ZrNiSi (P63mc), (11-20) surface, 8.0 Å film / r2SCAN / work function: 4.07 eV
In₂Te₃ (P3̄m1) / LDA / density of states within about 0.4 eV of the Fermi level: 0.505 states/eV per atom
Cd2Zn2S3Te (R3m), I substituting for Te, 1 in 4 / PET-OMat-S (machine-learned potential) / substitution energy: -0.02 eV
La2Pt3PdSn2 (P3m1), (11-20) surface, 6.9 Å film / AM05 / calculated band gap: 0.00 eV
NbWCo3Ni3 (Amm2) / r2SCAN / lattice constant a: 4.121 Å / lattice constant b: 5.110 Å / lattice constant c: 8.794 Å / density: 11.29 g/cm³ / mean distance to the nearest neighbour: 2.477 Å / mean distance from Nb to its 12 nearest neighbours: 2.557 Å
ScNiSi₃ (Cmmm) / r²SCAN+rVV10 / density of states within about 0.2 eV of the Fermi level: 0.246 states/eV per atom
ScPt2Ag (I4/mmm), neutral Sc vacancy, 32-atom cell, from the pure elements / HSE06 (remark: doubtful: it includes the strain energy of another functional's geometry) / defect formation energy: 4.79 eV
(0001)-oriented LaBiO₃ surface (R3̄), 9.9 Å thick layer / r2SCAN / mean distance to the nearest neighbour: 2.190 Å / distance between the film's outermost nuclei: 8.816 Å / shortest distance between two atoms: 2.156 Å
(101̄0)-oriented CrIr₂ surface (P6̄2m), 18.5 Å thick layer / PBEsol / density of states within about 0.2 eV of the Fermi level: 1.023 states/eV per atom / spin polarisation near the Fermi level: 7.77 % / largest spin moment on one atom: 2.112 μB
(1 1 0)-oriented Nb₄Ru₅Zn surface (P4/mmm), 8.9 Å thick layer / LDA / calculated band gap: 0.00 eV
Ba2Te2SeS3 (Amm2) / r2SCAN / density: 4.981 g/cm³ / mean distance to the nearest neighbour: 2.839 Å / mean distance from Se to its 2 nearest neighbours: 2.773 Å / mean distance from S to its 2 nearest neighbours: 2.662 Å
K2AgCoH6 (P-3m1), neutral Ag-on-K antisite, 30-atom cell, from the pure elements / AM05 (remark: doubtful: it includes the strain energy of another functional's geometry) / defect formation energy: 1.92 eV
ZrTaO4 (P-1), V substituting for Zr, 1 in 6 / HSE03 (remark: doubtful) / net spin moment of the cell: 1.356 μB
LiC₂HO₂ (P1̄) / vdW-DF-C09 / volume: 9.4 Å³/atom; vs lab value: volume 9.79 Å³/atom (120 K, diffraction)
Nb6RhAu (Pm-3), neutral Au vacancy, 32-atom cell / PBEsol+DMFT / largest lasting moment of a d shell in the paramagnet: 0.111 μB / largest instantaneous moment of a d shell: 1.752 μB
Hf₃ZrTa₂W₂Si₄ (Pm) / MACE-MPA-0 (machine-learned potential) / energy of formation: -0.68 eV/atom
TaNbN₂ (P6̄2m) / PET-OMat-S (machine-learned potential) / lowest optical phonon at the zone centre (negative if imaginary): 157.4 cm⁻¹
RuCoGa2 (Fm-3m), (110) surface, 8.3 Å film / LDA / surface energy: 2.07 J/m2
RbSnCl₂I (P2₁/m) / r²SCAN+D3(BJ)-ATM / volume: 35.6 Å³/atom
HfTa₃Mn₈ (P3m1) / r2SCAN (remark: doubtful: the cells may be in different spin or electronic states, so their differences needn't come from the stated change) / lattice constant a: 5.007 Å / lattice constant c: 7.902 Å
ScRuGa₃ (Pm3̄m), Sn substitutional on Ga (14-fold site), substitution level 1/18 / r2SCAN / substitution energy: 0.00 eV
(0 1 0)-oriented Mg₂Cd₂ZnS₅ surface (Cm), 4.0 Å thick layer / PBEsol+D3 / calculated band gap: 3.09 eV
NbIr₇ (Fm3̄m), neutral Ir vacancy defect (next to 12 Ir), 32-atom simulation cell / HISS / density of states within about 0.4 eV of the Fermi level: 0.487 states/eV per atom
ScHf₃Zn₈ (P3m1), neutral antisite Sc on the Hf sublattice (next to 3 Hf, 1 Sc and 12 Zn), 36-atom supercell, referenced to the pure elements / PBEsol / defect formation energy: -0.35 eV
(1 1 1)-oriented Pd₆Ag₂B surface (Fm3̄m), 9.3 Å thick layer / PET-OMat-S (machine-learned potential) / surface energy: 1.10 J/m2
(1 0 0)-oriented La₃B₄ surface (Immm), 7.9 Å thick layer / HSE06 / density of states within about 0.2 eV of the Fermi level: 0.444 states/eV per atom
(0 0 1)-oriented W₄MoSi₁₀ surface (C2/m), 14.8 Å thick layer / r2SCAN / mean distance to the nearest neighbour: 2.567 Å / distance between the film's outermost nuclei: 13.64 Å / shortest distance between two atoms: 2.525 Å
Ca2CdO3 (Immm), (001) surface, 15.0 Å film / LDA / electron affinity: 1.80 eV
CrIr₃ (P6₃/mmc) / r²SCAN+rVV10 / density of states within about 0.4 eV of the Fermi level: 0.725 states/eV per atom / spin polarisation near the Fermi level: 36.63 % / largest spin moment on one atom: 1.978 μB
Ba2SbSnP (P21/m), (010) surface, 6.9 Å film / LDA / electron affinity: 2.91 eV
(0 1 0)-oriented La₆GeTe₃S₂ surface (C2/m), 6.4 Å thick layer / r2SCAN / calculated band gap: 0.00 eV
In7GaAs5Sb3 (R3m), neutral Sb vacancy (site 1 of 3), 48-atom cell / PBEsol (remark: doubtful: it relaxed to a cell whose proportions differ from the given one's by over 8%) / net spin moment of the cell: 0.389 μB / largest spin moment on one atom: 0.035 μB